DFT results

Sn3Si7 (I-4m2), -0.5% isotropic strain within the (001) plane
functional: LDA
DOS within ~0.2 eV of E_F: 0.145 states/eV per atom
energy difference ΔE with respect to the unstrained lattice: 0.501 meV/atom
mean in-plane stress (negative in compression): -0.621 GPa

lithium tungstate (Li2WO4) (Fd-3m)
functional: r²SCAN
volume: 10.7 Å³/atom
experiment: Li2WO4 (C2/c): volume 10.36 Å³/atom (diffraction)

sodium hexasulfide (NaS3) (Imm2)
functional: PBEsol
heat of formation: -0.44 eV/atom

Ca4Cu3AuGa2 (Cm)
functional: r²SCAN
a: 6.945 Å
b: 8.970 Å
lattice constant c: 6.959 Å
ρ_calc: 5.406 g cm⁻³
average nearest-neighbour interatomic distance: 2.739 Å
β angle of the conventional unit cell: 103.1 deg

Mg4HgSe2Te3 (Imm2)
functional: r²SCAN
heat of formation: -1.03 eV/atom

SnCuP (P-62m)
functional: r²SCAN
ρ_calc: 6.580 g cm⁻³
average nearest-neighbour interatomic distance: 2.602 Å
a: 6.522 Å
lattice constant c: 4.382 Å
average distance from the Sn site to its 15 nearest neighbors: 3.147 Å

TiAu5 (Cmmm)
functional: HSE06
magnetization M: 0.19 μ_B/atom

Nb5Ru3 (P4/mmm)
functional: HSEsol
computed E_g: 0.00 eV

ScGa4N5 (I-4m2)
functional: r²SCAN
ρ_calc: 5.469 g cm⁻³
average nearest-neighbour interatomic distance: 1.970 Å
a: 3.232 Å
lattice constant c: 22.89 Å
average distance from the Ga site to its 4 nearest neighbors: 1.960 Å

LiFeO6Cl (P312)
functional: r²SCAN+rVV10
magnetization M: 0.22 μ_B/atom

MgIn3 (I4/mmm), on the lattice of TiIn3
functional: HSE06
remark: without LO-TO splitting
highest-frequency Γ mode without LO–TO splitting: 233 cm^-1

Y4Zr (I4/m)
functional: HSE06
volume: 30.9 Å³/atom

CsCdP (P4/nmm)
functional: r²SCAN
heat of formation: -0.47 eV/atom

Heusler HfPd2Sn (Fm-3m), +1.6% biaxial strain in the (001) plane
functional: LDA
DOS within ~0.2 eV of E_F: 0.389 states/eV per atom
average band velocity magnitude at E_F: 5.159 10⁵ m/s
energy difference ΔE with respect to the unstrained lattice: -1.075 meV/atom
mean in-plane stress (negative in compression): -0.552 GPa

Cd2Zn4Se3Te3 (P3m1)
functional: r²SCAN
lowest zone-centre optic mode frequency (negative when imaginary): 22.92 cm^-1
direction-averaged lattice contribution to the thermal conductivity at 300 K: 3.969 W/m-K
phonon thermal conductivity perpendicular to the c-axis at 300 K: 4.461 W/m-K
average lattice thermal conductivity of the isotopically pure crystal at 300 K: 4.048 W/m-K

Rb2KInIBr3 (Pm)
functional: PBEsol
isotropic shear modulus μ (Hill approximation): 6.53 GPa
isotropic Young's modulus in the Voigt–Reuss–Hill (VRH) scheme: 17.10 GPa
maximum zone-centre vibrational frequency of the computational cell: 125.3 cm^-1
enthalpy of mixing ΔH_mix from the P2/m end members Rb2KInBr4 and Rb2KInI4: 7.948 meV/atom
Poisson's ratio (Hill): 0.310
longitudinal sound velocity v_l (polycrystalline): 2.546 km s⁻¹

Sn2CGe (P6_3mc)
functional: PBEsol
heat of formation: 0.65 eV/atom

Cs4Na2AsP (P-6m2)
functional: PBEsol
electron band mass: 0.16 m_e

GaIn3PAs3 (Cm)
functional: vdW-DF3-opt1
remark: doubtful: it includes the strain energy of another functional's geometry
heat of formation: -0.21 eV/atom

Cu2Ga2SeSTe2 (C2)
functional: r²SCAN
heat of formation: -0.46 eV/atom

Cs2SrMnBr6 (P-3m1)
functional: HSE06
a: 7.940 Å
lattice constant c: 7.345 Å
ρ_calc: 3.676 g cm⁻³
average nearest-neighbour interatomic distance: 2.959 Å

SiGe (P6_3mc), +0.5% isotropic strain within the (10-10) plane
functional: PET-MAD-S 1.6 (machine-learned potential)
volume: 21.6 Å³/atom

Ga2AlAs3 (C222)
functional: PBEsol
heat of formation: -0.35 eV/atom

Ti2CN (Pmmn)
functional: HSE06
DOS within ~0.2 eV of E_F: 0.227 states/eV per atom

Ca4SnAs7 (Cm)
functional: PBEsol
volume: 22.4 Å³/atom

TlInBi2O8 (C2/m)
functional: HSE06
remark: doubtful
harmonic mean of the directional hole effective masses: 2.556 m_e

YHSe2 (Pmn2_1)
functional: MACE-MPA-0+D3(BJ) (machine-learned potential)
heat of formation: -1.22 eV/atom

silver tantalate (AgTaO3) (Pm-3m)
functional: r²SCAN
remark: without LO-TO splitting
highest-frequency Γ mode without LO–TO splitting: 554 cm^-1

Sn2AsSe (R-3m)
functional: optB86b-vdW
volume: 25.4 Å³/atom

Mg5CdZn4Sn2 (I4/mmm), +2.4% biaxial strain in the (001) plane
functional: PBEsol
DOS within ~0.4 eV of E_F: 0.353 states/eV per atom
energy difference ΔE with respect to the unstrained lattice: 4.337 meV/atom
mean in-plane stress (negative in compression): 1.637 GPa

Mg4ScAg3 (Im-3m)
functional: r²SCAN-L
computed E_g: 0.00 eV

HfNb2Ru3 (P4/mmm)
functional: HSE06
DOS within ~0.2 eV of E_F: 0.697 states/eV per atom